Simulation summary

ordered Hf0.8Zr0.2C (R-3m) was studied in PBEsol, where its density of states within about 0.4 eV of the Fermi energy equals 0.149 states/eV per atom.
PtNa2H6(111) surface (Fm-3m) (12.5 Å film) was studied in PBE0@PBE, where its ionization potential equals 6.96 eV.
A sheet of Janus PtSSe (P3m1) (5 layers) was studied in PBE+D3(BJ), where its energy of cleavage equals 0.77 J m⁻².
TaScB4 (Pmmm) was studied in LDA, where its density of states within about 0.4 eV of the Fermi energy equals 0.117 states/eV per atom.
Within PBEsol, AlGaInN3(100) surface (P2_1) (14.7 Å film) is found to have an electron affinity of 4.12 eV.
Fe2CoO4 (Fd-3m) was studied in PW91, where its density of states within about 0.4 eV of the Fermi energy equals 0.715 states/eV per atom, its degree of spin polarisation around EF equals -93.60 % and its maximum site-projected spin moment equals 2.188 Bohr magnetons.
ordered Al0.25Ga0.75As(010) surface (Cm) (9.9 Å film) was studied in LDA, where its ionization potential equals 5.40 eV.
Within PBEsol, NiPtSi2 (P4mm) is found to have a density of states within about 0.2 eV of the Fermi energy of 0.254 states/eV per atom and a Fermi velocity averaged over the Fermi surface of 5.727 10⁵ m/s.
Within PBE, a neutral native Ge interstitial in Ca2Ge (I4/mmm) (under +1.5% of biaxial strain in the (001) plane, 24-atom cell) (remark: doubtful) is found to have a net magnetic moment of the simulation cell (spin only) of 0.345 Bohr magnetons and a maximum site-projected spin moment of 0.068 Bohr magnetons.
ordered Sn0.2Ge0.8Se0.4Te0.6(010) surface (Cm) (8.2 Å film) was studied in PBEsol, where its average nearest-neighbor distance ⟨dNN⟩ equals 2.696 Å, its height difference between the highest and lowest nuclei in the film equals 6.680 Å and its shortest interatomic distance equals 2.566 Å.
Within r²SCAN, Cu incorporated on the Fe sublattice (8-fold site) in NiCo2Fe3 (P4/mmm) (under -3% of biaxial strain in the (001) plane, 16.7% Cu) is found to have a density of states within about 0.4 eV of the Fermi energy of 0.656 states/eV per atom, a degree of spin polarisation around EF of -60.36 %, a net magnetic moment of the simulation cell (spin only) of 23.35 Bohr magnetons and a maximum site-projected spin moment of 3.025 Bohr magnetons.
Within LDA, ordered Zr0.5Ti0.5Si(100) surface (Pmn2_1) (5.6 Å film) is found to have a density of states within about 0.2 eV of the Fermi energy of 0.564 states/eV per atom.
In the lab, WSeS (P3m1) shows an optical gap of 1.89 eV (film, 1 layer, 4 K, reflectance contrast and photoluminescence). WSeS (P-6m2) was studied in HSE06@PBE, where its calculated largest Eg near the Fermi energy equals 1.323 eV and its calculated HOMO-LUMO energy gap ΔEHL equals 1.323 eV.
PbAu2Ca2(100) surface (P4/mbm) (11.7 Å film) was studied in PBEsol+D3(BJ) (remark: doubtful: it includes the strain energy of another functional's geometry), where its specific surface energy equals 1.34 J m⁻².
Within LDA, ordered Ta0.75Nb0.25C (P4/mmm) is found to have a density of states within about 0.4 eV of the Fermi energy of 0.333 states/eV per atom.
Sc incorporated on the Hf sublattice in ordered Hf0.25Zr0.75 (P6_3/mmc) (1 in 6) was studied in PBEsol, where its ΔE_sub equals -0.18 eV.
Within PBEsol, Sb substituting for Te in cinnabar-type CdTe (P3121) (1 in 12) (remark: doubtful: it includes the strain energy of another functional's geometry) is found to have a ΔE_sub of 1.22 eV.
As measured, SiC (6H, P63mc) has an electron affinity of 3.8 eV. Within PBEsol, SiC(100) surface (Pmma) (9.0 Å film) is found to have an electron affinity of 4.14 eV.
A sheet of SnGeH (with F for the outermost H) was studied in PBE (remark: doubtful), where its work function equals 6.81 eV.
Within PBEsol, a neutral Al vacancy in NbAl12 (Im-3) (26-atom cell, Al-rich) (remark: doubtful) is found to have a formation enthalpy of 1.58 eV.
Fe incorporated on the Ni sublattice in Ni2Co3Si10 (P-1) (1 in 4) was studied in r²SCAN, where its density of states within about 0.4 eV of the Fermi energy equals 0.271 states/eV per atom.
The (101) surface of CuO (P42/mmc) (5.0 Å film) was studied in PBEsol, where its specific surface energy equals 0.61 J m⁻².
Within PBE, Ag2GeO3(100) surface (Pmmn) (6.1 Å film) is found to have a calculated minimum direct energy gap of 0.265 eV.
Ga6WTi(010) surface (C2/m) (3.8 Å film) was studied in r²SCAN, where its density of states within about 0.2 eV of the Fermi energy equals 0.593 states/eV per atom.
YLaO3(11-20) surface (P3m1) (3.8 Å film) was studied in PBE0@PBE, where its ionization potential equals 5.93 eV.
rock-salt LiBr(001) surface (10.8 Å film) was studied in PBEsol, where its ionization potential equals 6.61 eV.
Within MACE-MPA-0 (machine-learned potential), Sn2CuAu(11-20) surface (P-3m1) (4.3 Å film) is found to have a specific surface energy of 0.58 J m⁻².
Within PBEsol+U, CrLi2O4 (Cmcm) is found to have a calculated largest Eg near the Fermi energy of 2.621 eV and a calculated HOMO-LUMO energy gap ΔEHL of 2.621 eV.
Within PBEsol+D3(BJ), Cd incorporated on the In sublattice in AlGaInAs3 (Pmm2) (1 in 4) (remark: doubtful) is found to have a net magnetic moment of the simulation cell (spin only) of 0.101 Bohr magnetons and a maximum site-projected spin moment of 0.018 Bohr magnetons.
Within BLYP, L10 PdFe(110) surface (9.4 Å film) is found to have a net magnetization of 1.67 Bohr magnetons per atom.
ordered Ta0.5Nb0.5N(100) surface (Imm2) (8.8 Å film) was studied in PBE (remark: doubtful: it includes the strain energy of another functional's geometry), where its specific surface energy equals 3.17 J m⁻².
Within PET-OMAD-S (machine-learned potential), AgMgN (Pnma) is found to have a softest optical mode frequency at q = 0 (negative if unstable) of 65.05 cm⁻¹.